{"formula": "orthorhombic Ta2O5 (ditantalum pentoxide)", "sg": "Pmmn", "case": "uniaxial strain ∥ [010]: +1.5%", "experimental value": "unstrained Ta2O5 (Amm2): band gap 4.0 eV (powder, diffuse reflectance)", "xc": "HSE06 hybrid DFT", "calculated Eg^dir [eV]": 4.419}
{"formula": "tetragonal BiNa3S4", "sg": "I-42m", "case": "keeping the Ag3BiS4 lattice", "xc": "PET-MAD-S 1.6 (machine-learned potential)", "minimum optical phonon frequency ω_min at the Γ point (imaginary modes negative) [cm-1]": -54.14}
{"formula": "rhombohedral Cu3S3SeV", "sg": "R3m", "xc": "r2SCAN meta-GGA", "remark": "without LO-TO splitting", "top zone-centre optical mode [cm-1]": 446}
{"formula": "orthorhombic CSi2Sn", "sg": "Fmm2", "xc": "PET-MAD-S 1.6 (machine-learned potential)", "bulk modulus [GPa]": 100}
{"formula": "monoclinic GaO8PV2", "sg": "C2/m", "xc": "DFT (PBEsol)", "minimum optical phonon frequency ω_min at the Γ point (imaginary modes negative) [cm-1]": 146.4}
{"formula": "FeB-type manganese monoboride", "sg": "Pnma", "case": "under biaxial strain of -2% in the (100) plane", "experimental value": "unstrained MnB (Pnma): band gap 0 eV (a metal, no gap)", "xc": "HSE06 hybrid DFT", "calculated energy gap [eV]": 0.00}
{"formula": "orthorhombic ordered Ba0.5Ca0.5F2", "sg": "Cmcm", "xc": "PET-MAD-S 1.6 (machine-learned potential)", "minimum optical phonon frequency ω_min at the Γ point (imaginary modes negative) [cm-1]": -63.97}
{"formula": "TiRhNi2", "sg": "I4/mmm", "xc": "DFT (PBEsol)", "C12 [GPa]": 194.1, "C13 [GPa]": 176.9, "C33 [GPa]": 300.1, "C44 [GPa]": 137.9, "maximum site-projected spin moment [μ_B]": 0.307, "Poisson's ratio (Voigt–Reuss–Hill average)": 0.308}
{"formula": "monoclinic Al2BGaSb4", "sg": "Pm", "xc": "optPBE-vdW", "remark": "without LO-TO splitting", "top zone-centre optical mode [cm-1]": 493}
{"formula": "orthorhombic AgCsMgS2", "sg": "Cmme", "case": "under biaxial strain of +3% in the (010) plane", "xc": "DFT (PBEsol)", "V/N [A^3/atom]": 27.5}
{"formula": "cubic barium lead oxide", "experimental value": "BaPbO3 (C2/m): volume 15.47 Å³/atom (diffraction)", "xc": "MS-PBEl", "V/N [A^3/atom]": 16.4}
{"formula": "LaCN2Cl", "sg": "P21/m", "xc": "r2SCAN meta-GGA", "low-frequency dielectric constant": 13.8}
{"formula": "monoclinic AsIn4NP2", "sg": "Pm", "xc": "GFN1-xTB (tight binding)", "V/N [A^3/atom]": 24.3}
{"formula": "YPdHgGe2", "sg": "I-4m2", "case": "on the lattice of YPdZnGe2", "xc": "HSE06 hybrid DFT", "DOS near EF (about ±0.2 eV) [states/eV per atom]": 0.164}
{"formula": "ScAlCO", "sg": "P63mc", "xc": "evGW0@r2SCAN", "calculated Eg^dir [eV]": 3.925}
{"formula": "cubic Cl6Rb2Si", "sg": "Fm-3m", "xc": "HSE06 hybrid DFT", "V/N [A^3/atom]": 28.0}
{"formula": "trigonal Al2In2NSb3", "sg": "P3m1", "xc": "DFT (PBEsol)", "heat of formation [eV/atom]": 0.14}
{"formula": "NaKPdC2", "sg": "P3m1", "xc": "r2SCAN meta-GGA", "conduction-band effective mass [mₑ]": 0.32}
{"formula": "triclinic GaSSbSe3", "sg": "P1", "xc": "r2SCAN meta-GGA", "heat of formation [eV/atom]": -0.34}
{"formula": "YOs2Al2B", "sg": "P4/mmm", "xc": "PET-OMat-S (machine-learned potential)", "minimum optical phonon frequency ω_min at the Γ point (imaginary modes negative) [cm-1]": 76.19}
{"formula": "orthorhombic CuO2Sr", "sg": "Cmcm", "case": "under biaxial strain of -3% in the (010) plane", "xc": "r2SCAN meta-GGA", "remark": "doubtful: a missing or small moment may come from starting with too little spin, or none", "DOS near EF (about ±0.2 eV) [states/eV per atom]": 0.173}
{"formula": "hexagonal digallium trisulfide", "case": "under biaxial strain of -1% in the (0001) plane", "experimental value": "unstrained Ga2S3 (Cc): band gap 3.4 eV", "xc": "GW (G₀W₀@PBEsol)", "calculated Eg^dir [eV]": 3.054}
{"formula": "Nb3VC2N2", "sg": "Pmm2", "xc": "r2SCAN+SOC", "DOS near EF (about ±0.2 eV) [states/eV per atom]": 0.454}
{"formula": "tetragonal AcKSe4Sn2", "sg": "I4/mmm", "xc": "PET-MAD-S 1.6 (machine-learned potential)", "V/N [A^3/atom]": 30.2}